tetragonal Al2GaInP4 (space group I-42m, tetragonal), neutral Ga_Al center, supercell size: 40 atoms by HSE06 => computed widest band gap in the vicinity of the Fermi level 2.333 eV, computed energy gap between occupied and unoccupied states 2.333 eV
wurtzite-derived beryllium silicon nitride by GW (G0W0 from r2SCAN) => computed widest band gap in the vicinity of the Fermi level 6.859 eV, computed energy gap between occupied and unoccupied states 6.859 eV
Pb3O4 (space group P42/mbc), Pd substituting for Pb (6-fold site), 1 in 12 by PBEsol => computed widest band gap in the vicinity of the Fermi level 1.061 eV, computed energy gap between occupied and unoccupied states 1.061 eV [measured: undoped Pb3O4 (red lead, P42/mbc): band gap = 2.25 eV]
monoclinic As2Se3 (diarsenic triselenide) (space group C2/m, monoclinic), B_As center (6-fold site), 1/12 substitution by HSE06 => computed widest band gap in the vicinity of the Fermi level 1.191 eV, computed energy gap between occupied and unoccupied states 1.191 eV [measured: undoped As2Se3 (amorphous): optical gap = 1.76 eV (298 K, Tauc gap)]
monoclinic AgRb2Cl7 (space group C2/m, monoclinic) by DD-RSH-CAM (remark: doubtful) => computed widest band gap in the vicinity of the Fermi level 2.880 eV
orthorhombic PdRb2F2Cl2 (space group Pmm2, orthorhombic), neutral V_F center, supercell size: 28 atoms by DD-r2SCANH (remark: doubtful) => computed widest band gap in the vicinity of the Fermi level 4.722 eV
tetragonal Sr2SnO4 (distrontium stannate) (space group P4_2/ncm, tetragonal) by HSE03 => computed widest band gap in the vicinity of the Fermi level 4.314 eV, computed energy gap between occupied and unoccupied states 4.314 eV [measured: Sr2SnO4 (Cmce): optical gap = 4.6 eV (roughly, at an unstated temperature, by optical absorption)]
monoclinic AlGa5N2P4 (space group Cm, monoclinic), O_N center (site 1 of 2), 1/6 substitution by HSE06 => computed widest band gap in the vicinity of the Fermi level 0.980 eV, computed energy gap between occupied and unoccupied states 0.000 eV